| compound | space group | case | measured | functional | remark | result |
|---|---|---|---|---|---|---|
| Nb2WSi2 | P4/mbm | - | - | BEEF-vdW | - | mean density of states in a window of roughly ±0.2 eV centred on E$_{F}$ 0.570 states/eV per atom |
| palladium selenide (Pd$_{2}$Se$_{3}$) | - | neutral Pd vacancy in a sheet, simulation box of 20 atoms | - | HLE16 | doubtful | work function Φ 6.69 eV |
| Sc$_{2}$SbSe | P$\bar{6}$m2, hexagonal | (11$\bar{2}$0) surface, slab thickness = 9.8 Å | - | HSE06 | - | calculated band gap 0.00 eV |
| Hf$_{4}$RuRh$_{3}$ intermetallic | I4/mmm, tetragonal | Ta substitutional on Hf, sublattice concentration 1/16 | - | r²SCAN | - | energy of substitution 1.27 eV |
| PdBiAs | P213 | - | - | r²SCAN | - | mean density of states in a window of roughly ±0.4 eV centred on E$_{F}$ 0.386 states/eV per atom |
| Ti$_{3}$SiGe$_{2}$ | P6$_{3}$/mmc, hexagonal | Ta substitutional on Ti (next to 6 Ge), sublattice concentration 1/18 | - | HSE06 | - | mean density of states in a window of roughly ±0.4 eV centred on E$_{F}$ 0.272 states/eV per atom |
| scandium bismuth aluminum oxide (ScBi$_{2}$AlO$_{6}$) | P2$_{1}$/c, monoclinic | Pb substitutional on Bi, sublattice concentration 1/8 | - | PBEsol | - | calculated maximum gap around the Fermi energy 2.329 eV; calculated gap between the highest occupied and lowest unoccupied levels 0.000 eV |
| titanium manganese telluride (Ti$_{2}$MnTe$_{6}$) | - | 2D sheet | - | PBEsol | - | mean density of states in a window of roughly ±0.4 eV centred on E$_{F}$ 0.532 states/eV per atom; spin polarisation in the vicinity of the Fermi level -17.18 %; largest atomic spin magnetic moment 2.714 μ_B |
| NbW3S5Se3 | P3m1 | - | - | r2SCAN+D3(BJ) | - | lattice constant a 3.253 Å; lattice parameter c 25.16 Å |
| ZrS | P4/nmm | - | volume 19.88 Å³/atom (diffraction) | PBEsol | - | V/N 17.3 Å3/atom |
| Ti$_{2}$Co$_{3}$Ir$_{3}$ intermetallic | R$\bar{3}$m, rhombohedral | - | - | MACE-MPA-0 (machine-learned potential) | - | enthalpy of formation -0.46 eV/atom |
| BaAs$_{2}$P | C2/m, monoclinic | (001) surface, slab thickness = 4.5 Å | - | HSEsol | - | CBM depth below vacuum 1.87 eV |
| YPtPdIn intermetallic | P$\bar{3}$m1, trigonal | neutral Pt vacancy, simulation box of 32 atoms | - | HSE06 | - | mean density of states in a window of roughly ±0.4 eV centred on E$_{F}$ 0.462 states/eV per atom |
| yttrium copper tin sulfide (Y$_{3}$CuSnS$_{7}$) | P6$_{3}$, hexagonal | - | - | r2SCAN+D3(BJ)-ATM | - | calculated maximum gap around the Fermi energy 1.869 eV; calculated gap between the highest occupied and lowest unoccupied levels 1.869 eV |
| Pt4NiAu | P4/mmm | - | - | mBEEF | doubtful | net magnetization 0.33 μB per atom |
| ReMo₃TaS₁₀ | Cm | isolated sheet, 1 layer | - | HSE06+D3(BJ) | - | ionisation energy 5.69 eV |
| platinum indium fluoride (PtInF$_{6}$) | C2/m, monoclinic | - | - | optB88-vdW | - | V/N 14.3 Å3/atom |
| YPd$_{2}$Zn$_{4}$ intermetallic | P4$_{2}$/mnm, tetragonal | (100) surface, slab thickness = 7.3 Å | - | PBEsol | - | surface energy 1.61 J/m² |
| manganese silicide (Mn$_{3}$Si) | Pmmn, orthorhombic | (100) surface, slab thickness = 10.2 Å | - | r²SCAN | doubtful | work function Φ 4.58 eV |
| HfPtAl intermetallic | P$\bar{6}$2c, hexagonal | Pd substitutional on Pt (9-fold site), sublattice concentration 1/12 | - | r²SCAN | - | lattice constant a 7.101 Å; lattice parameter c 7.153 Å; mean distance between the dopant and its 9 nearest neighbours 2.670 Å; atomic volume change ΔΩ/Ω$_{0}$ -0.089 % |
| molybdenum cobalt germanide (MoCoGe$_{4}$) | Pmc2$_{1}$, orthorhombic | (110) surface, slab thickness = 9.5 Å | - | PBEsol | - | mean density of states in a window of roughly ±0.2 eV centred on E$_{F}$ 0.513 states/eV per atom |
| Cs2K2ZnSb2 | R-3m | neutral Sb vacancy, 28-atom cell | - | HSE06 | - | calculated maximum gap around the Fermi energy 0.783 eV; net μ$_{spin}$ per cell 1 μ_B; largest atomic spin magnetic moment 0.078 μ_B |
| Ta$_{2}$Pd intermetallic | Fmmm, orthorhombic | (010) surface, slab thickness = 12.8 Å | - | r²SCAN | - | average nearest-neighbour interatomic distance 2.770 Å; height difference between the highest and lowest nuclei in the film 10.72 Å; shortest interatomic contact 2.750 Å |
| YGe$_{2}$TaO$_{8}$ | I$\bar{4}$m2, tetragonal | - | - | HSE06 | - | calculated maximum gap around the Fermi energy 5.369 eV; calculated gap between the highest occupied and lowest unoccupied levels 5.369 eV |
| Li2BaMnV2O8 | P-3 | neutral Li interstitial, 42-atom cell, from the pure elements | - | r²SCAN | - | formation energy E$_{f}$ 0.08 eV |
| SnSi$_{5}$C$_{2}$Ge$_{4}$ | P1, triclinic | neutral Sn-on-Ge antisite (site 2 of 4), 24 atoms per supercell, pure elements as reference | - | HSE06 | doubtful: it includes the strain energy of another functional's geometry | formation energy E$_{f}$ 0.80 eV |
| titanium carbide (Ti$_{2}$C) | I4$_{1}$/amd, tetragonal | - | - | BEEF-vdW | - | mean density of states in a window of roughly ±0.4 eV centred on E$_{F}$ 0.570 states/eV per atom |
| cesium plutonium chloride (Cs$_{2}$PuCl$_{6}$) | P$\bar{3}$m1, trigonal | Se substitutional on Cl, sublattice concentration 1/18 | - | PBEsol | - | net μ$_{spin}$ per cell 11 μ_B; largest atomic spin magnetic moment 3.953 μ_B |
| Cu$_{3}$O$_{2}$F$_{2}$ | P2$_{1}$/c, monoclinic | (010) surface, slab thickness = 6.0 Å | - | HSE06 | - | surface energy 0.71 J/m² |
| Hf$_{5}$MoFe$_{4}$ intermetallic | P4/mmm, tetragonal | - | - | PET-OMat-S (machine-learned potential) | - | V/N 16.0 Å3/atom |
| Na$_{3}$Sr$_{3}$Sb$_{2}$Bi | P$\bar{6}$2m, hexagonal | - | - | PBEsol | - | single-crystal elastic constant C13 18.31 GPa; single-crystal elastic constant C33 64.88 GPa; single-crystal elastic constant C44 25.43 GPa; VRH Poisson's ratio 0.204; polycrystalline longitudinal sound velocity 3.616 km/s; isotropic aggregate V$_{S}$ 2.205 km/s |
| K$_{2}$HTiF$_{7}$ | P2$_{1}$/m, monoclinic | S substitutional on F (site 2 of 5), sublattice concentration 1/28 | - | HSE06 | - | calculated maximum gap around the Fermi energy 2.485 eV; calculated gap between the highest occupied and lowest unoccupied levels 2.485 eV; net μ$_{spin}$ per cell 1 μ_B |